With DFT-r2SCAN, we obtain for trigonal ScY₆GaN₈ [P3m1, no. 156] (lattice fixed to that of ScIn₆GaN₈) a me* of 0.36 m_e.
Calculations on monoclinic CoRhAs₂ [P2₁/m, no. 11] with DFT (LDA) (remark: doubtful: it includes the strain energy of another functional's geometry) yield a formation energy per atom of -0.42 eV per atom.
Calculations on rhombohedral COSe [R3m, no. 160] with HISS yield a theoretical minimum direct band gap of 5.900 eV and a harmonic mean of the directional hole effective masses of 2.562 m_e.
When unstrained MgSiP2 (chalcopyrite, I-42d) is measured, the band gap is 2.03 eV. Calculations on chalcopyrite magnesium silicon diphosphide (ε = +1% along [100], all other strain components zero) with DFT-HSE06 yield a theoretical bandgap of 2.01 eV.
With DFT-r2SCAN, we obtain for trigonal Cs₂YScSe₄ [P3̄m1, no. 164] (lattice fixed to that of Cs₂YScS₄) a Voigt–Reuss–Hill shear modulus of 31.56 GPa, a Hill Young's modulus EH of 81.49 GPa, an elastic stiffness c11 of 93.90 GPa, an elastic stiffness c12 of 44.56 GPa and an elastic stiffness c13 of 47.85 GPa.
With DFT-HSE06, we obtain for Sr2AuAl [R3m] (remark: doubtful: it includes the strain energy of another functional's geometry) a formation energy per atom of -0.46 eV per atom.
With MACE-MPA-0 (machine-learned potential), we obtain for tetragonal Ru₅Mn₃ [I4/mmm, no. 139] (remark: not the ground state) a bulk elastic modulus of 207 GPa.
With DFT-PBEsol, we obtain for anti-Ruddlesden–Popper Ca₄Bi₂O (under biaxial strain of +4.5% in the (100) plane, other dimensions fixed) a harmonic mean of the directional hole effective masses of 0.157 m_e, a strain energy of 32.99 meV per atom and an avg. in-plane stress (+ = tension) of 4.217 GPa.
Calculations on tetragonal RbMnAs [P4/nmm, no. 129] with DFT-HSE06 (remark: doubtful: this method may have relaxed the cell to another structure than the given one) yield a theoretical bandgap of 0.00 eV.
With DFT-HSE06, we obtain for Sr3AsClBr2 [P4/mmm] a theoretical minimum direct band gap of 2.319 eV and a harmonic mean of the directional hole effective masses of 0.407 m_e.
Calculations on tetragonal AgMnZnAsTe₄ [I4̄, no. 82] with PET-OMat-S (machine-learned potential) yield a formation energy per atom of -0.11 eV per atom.
Calculations on tetragonal Ta₄Pt₅ [I4/mmm, no. 139] with DFT-r2SCAN yield a D_calc of 19.23 g cm⁻³, a nearest-neighbor distance averaged over all atoms of 2.786 angstrom, a lattice parameter a of 8.727 angstrom, a unit-cell edge length c of 3.852 angstrom and a ⟨d⟩ from the Pt site to its 12 NNs of 2.838 angstrom.
With EAM (force field), we obtain for Ni5Al [P4/mmm] (remark: doubtful: it relaxed to a cell whose proportions differ from the given one's by over 8%) a volume per atom of 11.9 Å^3/atom.
With DFT-HSE06, we obtain for tetragonal Rb₂ZnCdAs₂ [P4̄m2, no. 115] a formation energy per atom of -0.47 eV per atom.
Calculations on rhombohedral Al₂Ga₃P₄As [R3m, no. 160] with r2SCANh yield a theoretical minimum direct band gap of 2.561 eV.
With PET-OMat-S (machine-learned potential), we obtain for cubic Hf₃AuN [Pm3̄m, no. 221] a longitudinal acoustic velocity (polycrystalline average) of 4.319 km/s, a polycrystalline shear wave velocity of 2.270 km/s and a Debye temperature from elastic wave velocities of 293.7 K.
Calculations on orthorhombic zinc metagermanate (ZnGeO₃) [Amm2, no. 38] with SevenNet-0 (machine-learned potential) yield a formation energy per atom of -1.58 eV per atom.
With DFT-r2SCAN, we obtain for orthorhombic PbHg₂STe₂ [Imm2, no. 44] a D_calc of 6.963 g cm⁻³, a nearest-neighbor distance averaged over all atoms of 2.773 angstrom, a lattice parameter a of 4.532 angstrom, a lattice parameter b of 4.765 angstrom, a unit-cell edge length c of 19.78 angstrom and a ⟨d⟩ from the Hg site to its 4 NNs of 2.791 angstrom.
Calculations on rhombohedral Nb₂CSe₂ [R3̄m, no. 166] with RPA@r2SCAN yield a formation energy per atom of -0.89 eV per atom.
Experimentally, Zr3Sn (Pm-3n) has a volume of 22.31 Å³/atom (diffraction). Calculations on hexagonal Zr₃Sn [P6₃/mmc, no. 194] with DFT-PBEsol yield a volume per atom of 21.5 Å^3/atom.
Calculations on 2H-NbSe2 [P63/mmc] (-1% uniaxial strain along [11-20]) with PBEsol+DMFT yield a largest local d moment surviving at long times in the paramagnet of 0.272 μB, a largest instantaneous d-shell magnetic moment of 1.712 μB and a quasiparticle mass enhancement of 1.194.
With DFT-PBEsol, we obtain for monoclinic Sr₂LuBiO₆ [C2/m, no. 12] a bulk elastic modulus of 131 GPa.
Calculations on tetragonal In₂PAs [P4/mmm, no. 123] with DFT-HSE06 (remark: doubtful: it includes the strain energy of another functional's geometry) yield a formation energy per atom of -0.04 eV per atom.
Calculations on PdNi2Al [P4/mmm] with PET-OMat-S (machine-learned potential) yield a volume per atom of 12.5 Å^3/atom.